Calculated properties

Within GGA-PBEsol, Mn substituting for Re in Re2C in P63/mmc (1 in 16) is found to have a unit cell dimension a of 2.827 Å, a c-axis length of 9.792 Å, a mean dopant–neighbour distance over the 3 closest atoms of 2.068 Å and a volume change per atom of -1.270 %. Within r²SCAN, Sc substituting for Zr in Zr<sub>2</sub>CS MAX phase in P6<sub>3</sub>/mmc (1 in 16) is found to have a unit cell dimension a of 3.426 Å, a c-axis length of 12.19 Å, a mean dopant–neighbour distance over the 3 closest atoms of 2.342 Å and a volume change per atom of -0.107 %. A (100)-oriented slab of InSb (about 12 Å thick) was studied in GGA-PBEsol, where its unit cell dimension a equals 3.172 Å, its b equals 5.807 Å, its ⟨d<sub>NN</sub>⟩ equals 3.014 Å and its height difference Δz between the highest and lowest atoms equals 9.378 Å. F substituting for O (6-fold site) in hexagonal La2O3 in P-3m1 (under -1% of biaxial strain in the (0001) plane, 16.7% F) was studied in GGA-PBEsol, where its unit cell dimension a equals 3.866 Å, its c-axis length equals 6.208 Å, its mean dopant–neighbour distance over the 6 closest atoms equals 2.783 Å and its volume change per atom equals 1.254 %. Ru substituting for Cr (site 2 of 4) in trigonal HfTaCr<sub>4</sub>N<sub>6</sub> in P3m1 (25% Ru) was studied in GGA-PBE (remark: not the ground state), where its unit cell dimension a equals 2.959 Å, its c-axis length equals 15.92 Å, its mean dopant–neighbour distance over the 8 closest atoms equals 2.289 Å and its volume change per atom equals 3.185 %. C substituting for N (site 3 of 8) in monoclinic ordered Ga<sub>0.5</sub>Al<sub>0.5</sub>N in Pm (6.25% C) was studied in GGA-PBE, where its unit cell dimension a equals 5.485 Å, its b equals 3.167 Å, its c-axis length equals 10.57 Å, its mean dopant–neighbour distance over the 4 closest atoms equals 1.971 Å and its volume change per atom equals 0.705 %. rhombohedral Ga<sub>2</sub>Al<sub>2</sub>SbAs<sub>3</sub> in R3m was studied in GGA-PBE, where its unit cell dimension a equals 4.142 Å, its c-axis length equals 40.55 Å, its D<sub>calc</sub> equals 4.464 g cm⁻³, its ⟨d<sub>NN</sub>⟩ equals 2.505 Å and its shortest nearest-neighbor distance equals 2.484 Å. When CrBO3 (R-3c) is measured, a = 4.573, c = 14.23 Å (diffraction). calcite-type CrBO<sub>3</sub> was studied in GGA-PBEsol, where its unit cell dimension a equals 4.572 Å and its c-axis length equals 14.16 Å.